BrCdHgP (#25) (ε_[010] = +0.5%, uniaxial) was studied in MACE-MPA-0 (machine-learned potential), where its volume per atom equals 31.0 Å³ per atom.
face-centered cubic palladium was studied in DFT-r2SCAN, where its volume per atom equals 15.1 Å³ per atom. When it is measured, the volume is 14.71 Å³/atom (diffraction).
Within DFT-PBEsol, otavite (CdCO3) (R-3c) is found to have a volume per atom of 11.5 Å³ per atom. Measurements on CdCO3 (R-3c) find a volume of 11.39 Å³/atom (diffraction).
Within r2SCAN+D4, Al₃As₃In₂P₂ (#160) (under an applied pressure of 2 GPa) is found to have a volume per atom of 23.2 Å³ per atom.
Within DFT-PBEsol, epsilon-FeSi (P213) (+1.6% biaxial strain in the (001) plane) is found to have a volume per atom of 10.9 Å³ per atom.
Within PET-OMAD-S (machine-learned potential), K₂CuLaCl₆ (potassium copper lanthanum chloride) (#225) (under an applied pressure of 6 GPa) is found to have a volume per atom of 24.4 Å³ per atom.
InAlSn₂O₆ (indium aluminum tin oxide) (#146) ((0001) plane strained biaxially by -1%) was studied in PET-OMat-S+D3(BJ) (machine-learned potential), where its volume per atom equals 12.4 Å³ per atom.
Within DFT-PBE, intermetallic MnPdCo₂ (#99) (ε_[001] = +1.5%, uniaxial) is found to have a volume per atom of 12.7 Å³ per atom.
Within DFT-r2SCAN, simple cubic Bi (Pm-3m) is found to have a volume per atom of 34.3 Å³ per atom. In the lab, Bi (R-3m) shows a volume of 35.07 Å³/atom (78 K, diffraction).
Within EAM (force field), Ta3Mo5 (Pmmm) (+1.5% biaxial strain in the (010) plane) is found to have a volume per atom of 16.6 Å³ per atom.
lithium hydroxide (#160) was studied in SevenNet-l3i5 (machine-learned potential), where its volume per atom equals 8.2 Å³ per atom. Experiment gives LiOH (P4/nmm) a volume of 9.08 Å³/atom (diffraction).
Pb₃PtSe₃Te (#123) was studied in DFT-PBEsol, where its volume per atom equals 26.1 Å³ per atom.
Within DFT-r2SCAN, intermetallic NiAl₂ (#164) is found to have a volume per atom of 13.4 Å³ per atom.
Within DFT-PBE, Ba₃Ti₂SnO₉ (barium titanium tin oxide) (#25) (ε_[100] = +0.8%, uniaxial) is found to have a volume per atom of 13.9 Å³ per atom.
Ti₂Fe₄SnC (titanium iron tin carbide) (#166) was studied in PET-OMat-S (machine-learned potential), where its volume per atom equals 12.2 Å³ per atom.
Within rSCAN, tin (#221) is found to have a volume per atom of 28.6 Å³ per atom. In experiments on Sn (I41/amd), the volume is 27.06 Å³/atom (298 K, diffraction).
Ge₂InTe₅Y (#156) was studied in rev-vdW-DF2, where its volume per atom equals 30.1 Å³ per atom.
Within non-SCC DFTB (tight binding), silica (#46) ((001) plane strained biaxially by -0.8%) is found to have a volume per atom of 16.5 Å³ per atom. As measured, unstrained SiO2 (P3221) has a volume of 12.58 Å³/atom (298 K, diffraction).
NbMoCN (C2) (-3% biaxial strain in the (001) plane) was studied in rSCAN, where its volume per atom equals 10.2 Å³ per atom.
Within PET-MAD-S 1.6 (machine-learned potential), K₂PbSnCl₆ (potassium lead tin chloride) (#123) is found to have a volume per atom of 34.8 Å³ per atom.
intermetallic MnFe₂Ni (#156) was studied in MEAM (force field), where its volume per atom equals 11.7 Å³ per atom.
Within MACE-MPA-0 (machine-learned potential), BaSnHf₂O₆ (barium tin hafnium oxide) (#25) ((001) plane strained biaxially by +0.8%) is found to have a volume per atom of 15.0 Å³ per atom.
Within DFT-PBE, intermetallic PrAuCd (#194) is found to have a volume per atom of 24.4 Å³ per atom.
C₇GeSi₆ (#119) ((100) plane strained biaxially by -3%) was studied in DFT-PBE, where its volume per atom equals 10.2 Å³ per atom.
Within SevenNet-0 (machine-learned potential), ilmenite-type magnesium metastannate (ε_[0001] = +0.75%, uniaxial) is found to have a volume per atom of 11.8 Å³ per atom.
Within MACE-MPA-0 (machine-learned potential), ZrSiO4 (Cm) is found to have a volume per atom of 24.1 Å³ per atom. As measured, ZrSiO4 (I41/amd) has a volume of 10.97 Å³/atom (diffraction).
kesterite copper zinc germanium selenide was studied in PET-MAD-S 1.6 (machine-learned potential), where its volume per atom equals 21.8 Å³ per atom. Experimentally, Cu2ZnGeSe4 (I-42m) has a volume of 21.73 Å³/atom (diffraction).
Within DFT (LDA), AsBrK₂Li₂ (#160) (under an applied pressure of 2 GPa) is found to have a volume per atom of 27.7 Å³ per atom.
Within DFT-PBE, CO₈SiSn₂ (#5) ((100) plane strained biaxially by +2%) is found to have a volume per atom of 14.6 Å³ per atom.
Within DFT (LDA), FeNiB₂ (iron nickel boride) (#38) is found to have a volume per atom of 7.6 Å³ per atom.
Ga₃AlAs₄ (gallium aluminum arsenide) (#25) (ε_[100] = +3%, uniaxial) was studied in DFT-PBE, where its volume per atom equals 24.3 Å³ per atom.
Mg3PAs (Pmm2) (+2% biaxial strain in the (001) plane) was studied in DFT-r2SCAN, where its volume per atom equals 23.4 Å³ per atom.